Calculated properties

MACE-MPA-0 (machine-learned potential) run on Cd₆Se₅Te [#146] finished: volume = 31.3 Å³ per atom
GW (G0W0@PBE) run on ordered Ga₀.₇₅Al₀.₂₅As [#156], +2.4% uniaxial deformation along [0001] finished: computed band gap = 1.24 eV [lab value: Ga0.75Al0.25As (alloy, F-43m): band gap 1.81 eV (film, 300 K, direct, reflectivity)]
LDA+SOC run on InCl [Cmcm] finished: volume = 25.9 Å³ per atom [lab value: InCl (P213): volume 29.56 Å³/atom (diffraction)]
DFT (r2SCAN) run on Al₂As₂Ga₂PSb [#39], biaxially strained by -4.5% in the (010) plane finished: volume = 22.2 Å³ per atom
DFT (r2SCAN) run on cuprous tetrachloroaluminate [#10] finished: mean electron mass = 0.49 electron masses
GFN1-xTB (tight binding) run on Ge₆SiSn₅ [#156], biaxially strained by -1% in the (112̄0) plane finished: volume = 27.3 Å³ per atom
DFT (PBE) run on O₆SiSnZn₂ [#146] finished: energy of formation = -1.68 eV per atom
MACE-MPA-0 (machine-learned potential) run on HfNbO₈Zr₂ [#25], uniaxial [001] strain of +1.6%, laterally clamped finished: energy relative to the unstrained cell = 2.695 meV/atom, uniaxial stress, positive in tension = 4.559 GPa
SevenNet-0+D3(BJ) (machine-learned potential) run on cubic potassium metaniobate, -2.25% biaxial strain in (110), no Poisson relaxation finished: lowest optical phonon at the zone centre (negative if imaginary) = -147.2 cm⁻¹
DFT (PBEsol) run on MoRu [#166] finished: density of states within about 0.2 eV of the Fermi level = 1.037 states/eV per atom, mean Fermi velocity = 5.410 10⁵ m/s, energy relative to the Amm2 structure = -32.42 meV/atom
rev-vdW-DF2 run on ordered Hg₁.₅Zn₁.₅Ga [#38] (remark: doubtful) finished: density of states within about 0.2 eV of the Fermi level = 0.367 states/eV per atom
PET-OMat-S (machine-learned potential) run on BaIP [#9] (remark: without LO-TO splitting) finished: top optical phonon = 173 cm⁻¹
DFT (PBE) run on Hf₃N₄Nb [#221], in the unit cell of Ti₃NbN₄ finished: bulk modulus = 494 GPa
DFT (PBEsol) run on In₆Se₇ [#11] finished: volume = 25.3 Å³ per atom [lab value: In6Se7 (P21): volume 25.55 Å³/atom (diffraction)]
DFT (r2SCAN) run on GeMgN₄Pb₂ [#40] finished: computed band gap = 0.00 eV
r2SCAN+rVV10 run on Co₂Cu₂Ru [#139] (remark: doubtful: it includes the strain energy of another functional's geometry) finished: energy of formation = 0.22 eV per atom